First-principles data

HSE06 run on Zn₂PN₃ (Cmc2₁), (001) plane strained biaxially by -1% finished: lattice parameter a = 9.268 angstrom, cell parameter along the b axis = 5.409 angstrom, cell length c = 4.950 angstrom, volumetric mass density = 5.454 g/cm^3, mean distance to the closest neighbouring atom = 1.746 angstrom, minimum first-shell distance around N = 1.601 angstrom [experiment: Zn2PN3 (Cmc21): a = 9.378, b = 5.477, c = 4.924 Å (powder X-ray diffraction, on the paper's own axes)]
PBEsol+DMFT run on Ga₂NiCo₃ (P3̄m1), constrained to the Rh₃NiGa₂ lattice finished: maximum long-time d-shell magnetic moment in the paramagnetic phase = 0.618 μ_B, maximum equal-time d-shell moment = 1.541 μ_B, quasiparticle mass enhancement factor m*/mb = 2.296
HSE06 run on TiOF (P41212) finished: net magnetization = 0.33 μB per atom
PBEsol run on InRh₆Ir (P4/mmm), uniaxially strained by +3% along [001] (remark: doubtful: two programs disagree under PBEsol) finished: extinction coefficient κ (λ = 589 nm) = 5.476